hexagonal tantalum niobium nitride (TaNb4N5) [P-6m2], Bi-for-Nb substitution (site 1 of 2), 25% Bi / PBE / density of electronic states g(E) within roughly 0.4 eV on either side of the Fermi level 0.315 states/eV per atom
hexagonal TaNbS2Se2 [P-6m2], neutral missing Se atom, 24-atom cell, from the pure elements / PET-MAD-S 1.6 (machine-learned potential) (remark: doubtful: it includes the strain energy of another functional's geometry) / defect formation energy 2.90 eV
hcp Rh (10-11) surface, 10.4 Å film / optB88-vdW / work function 5.08 eV [experiment: Rh (phase not stated): work function = 4.8 eV (value at 0 K, vacuum thermionic emission)]
moncheite (PtTe2), I-for-Te substitution, 1 in 18 / LDA (remark: doubtful: it includes the strain energy of another functional's geometry) / energy of substitution 0.01 eV
monoclinic tungsten molybdenum vanadium sulfide (WMo2VS8) [Cm] / PBE+D3(BJ) / cell parameter a 24.38 Å / unit-cell edge length b 3.150 Å / lattice parameter c 5.460 Å
orthorhombic TaNi3 / SevenNet-l3i5 (machine-learned potential) / cell volume per atom 12.3 Å³/atom [experiment: volume = 12.34 Å³/atom (diffraction)]
cubic potassium sodium selenide (KNaSe) [F-43m], As-for-Se substitution, 1 in 8 / r²SCAN / energy of substitution 3.17 eV
alpha-Sn / PBE / cell volume per atom 36.9 Å³/atom [experiment: volume = 34.19 Å³/atom (diffraction)]
Li2BiSbO6 [R3] / PBE (remark: doubtful) / direction-averaged hole mass mh (harmonic mean) 3.554 m_0
Y2ScInN4 [C2/m] / PBE / electron effective mass 0.34 m_0
YSc2Al2N5 [C2/m], (100) surface, 13.8 Å film / PBE / surface formation energy 2.63 J m⁻²
LaScSb [I4/mmm], (100) surface, 6.7 Å film / MACE-MPA-0 (machine-learned potential) / surface formation energy 0.84 J m⁻²
trigonal hafnium tantalum carbide (HfTa2C3) [P-3m1], neutral missing Ta atom, 24-atom cell / LDA / density of electronic states g(E) within roughly 0.4 eV on either side of the Fermi level 0.261 states/eV per atom
trigonal TaNbCN [P3m1], B-for-C substitution, 1 in 9 / PBEsol / energy of substitution 0.65 eV
cubic intermetallic MoAl12 (001) surface [Im-3], 11.3 Å film / rev-vdW-DF2 / work function 4.20 eV
trigonal indium gallium aluminum nitride (In2GaAlN4) [P3m1], neutral In-on-Ga antisite defect, 32-atom cell / PBE / mean outward relaxation of the nearest neighbours around the defect 0.132 Å / maximum host-atom displacement 0.134 Å
rhombohedral intermetallic CuZn (10-10) surface [R-3m], 4.5 Å film / PBEsol / average nearest-neighbor distance 2.446 Å / film thickness measured between the outermost atomic centers 4.153 Å / shortest interatomic distance 2.436 Å
tetragonal intermetallic TaTiRu2 (110) surface [P4/mmm], 4.4 Å film / PET-OMat-S (machine-learned potential) / surface formation energy 2.20 J m⁻²
rhombohedral magnesium zinc oxide (MgZnO2) [R-3m], (11-20) face, 9.0 Å film / PBE / valence band maximum below the vacuum level 4.88 eV
orthorhombic OsB2, Fe-for-Os substitution, 1 in 8 / PBEsol / cell parameter a 2.853 Å / unit-cell edge length b 4.646 Å / lattice parameter c 4.034 Å / average nearest-neighbor distance at the 8-coordinate dopant site 2.131 Å / ΔV/V (per-atom volumes) -2.018 %
CrOBr, ultrathin sheet / LDA / CBM depth below vacuum 4.64 eV
β-Li3Sb / PET-OMat-S (machine-learned potential) / formation enthalpy -0.64 eV atom⁻¹
SnSi5Ge5C [Cm] / mBJ (remark: doubtful) / electron effective mass 0.31 m_0
monoclinic hafnium zirconium tin oxide (Hf2ZrSnO8) [Cm] / SevenNet-l3i5 (machine-learned potential) / formation enthalpy -2.99 eV atom⁻¹